Crystal, Symmetry, System, experimental value, Method, Remark, Result
columbite-type stannic oxide, -, -, "a = 4.714, b = 5.727, c = 5.214 Å (powder, X-ray diffraction, on the paper's own axes); SnO2 (phase not stated): density = 6950 kg/m³, or 6.95 g/cm³ (tetragonal)", DFT (PBEsol), -, crystal density 7.027 g/cm³; unit cell dimension a 4.735 Å; cell length b 5.742 Å
LaIn₃, "Pm3̄m, no. 221", -, -, rSCAN, doubtful, mean Fermi velocity ⟨v_F⟩ 6.160 10⁵ m/s
YScGaN₃, "P3m1, no. 156", under biaxial strain of -0.75% in the (0001) plane, -, DFT (PBE), -, strain perpendicular to the (0001) plane 0.365 %
Ir₂PtRuSi₄, "Pm, no. 6", -, -, MACE-MPA-0 (machine-learned potential), -, min. optical phonon freq. at Γ (imag. as negative) 73.12 cm^-1
MgCdS₂O₈, "Amm2, no. 38", -, -, PBEsol+D3(BJ), -, electron effective mass 0.44 m0
MnGaSe2I, P2/m, -, -, DFT (PBEsol), not the ground state, magnetic moment 0.92 μB/atom
ordered Ge₀.₁₂₅Si₀.₈₇₅, "P4̄3m, no. 215", -1% strain applied along the [111] axis, -, GFN1-xTB (tight binding), without LO-TO splitting, highest Γ-point phonon frequency 447 cm^-1
Sb₃InSe₂Te₄, -, "2D slab, uniaxial ΔL/L_0 = +0.75% along the in-plane direction orthogonal to a shortest lattice vector", -, DFT (PBE), doubtful, EA 4.45 eV
Cu6SbAsS8, Pm, -1.2% biaxial strain in the (100) plane, -, DFT (PBE), -, unit cell dimension a 6.299 Å; cell length b 7.466 Å; lattice parameter c 6.470 Å; crystal density 4.553 g/cm³; average distance from each atom to its closest neighbor 2.295 Å; shortest Cu–neighbor distance in the first coordination shell 2.275 Å
Ca₃Pb₃Nb₄S₁₆, "C2/m, no. 12", -, -, DFT (PBE), -, computed electronic band gap 1.37 eV
A15 Mo₃Ga, "Pm3̄n, no. 223", -, "volume = 15.06 Å³/atom (65 K, diffraction)", DFT (PBEsol), -, atomic volume 14.8 A^3/atom
Sr₂FeTaO₆, "P4/mmm, no. 123", -, -, r2SCAN meta-GGA, -, unit cell dimension a 3.962 Å; lattice parameter c 8.100 Å; crystal density 6.636 g/cm³; average distance from each atom to its closest neighbor 2.108 Å
tausonite (strontium titanium oxide), -, under biaxial strain of -1% in the (111) plane, "unstrained SrTiO3 (Pm-3m): density = 5.13 g/cm³ (specific gravity); unstrained SrTiO3 (perovskite, Pm-3m): a = 3.905 Å (298 K)", DFT (PBEsol), -, unit cell dimension a 3.879 Å; crystal density 5.222 g/cm³; average distance from each atom to its closest neighbor 2.097 Å; shortest Sr–neighbor distance in the first coordination shell 2.727 Å; distance from Sr to its farthest first-shell neighbor 2.758 Å; strain perpendicular to the (111) plane 0.668 %
WFeCu₂Sb₂, "P4mm, no. 99", +4.5% strain applied along the [110] axis, -, DFT (PBE), -, magnetic moment 0.00 μB/atom
W2MoReS8, P-6m2, at 2 GPa, -, r2SCAN+D3(BJ), -, N(E) within ~0.4 eV of E_F 0.274 states/eV per atom
CsNb₂VO₈, "P3̄, no. 147", -, -, PBE+U, -, magnetic moment 0.00 μB/atom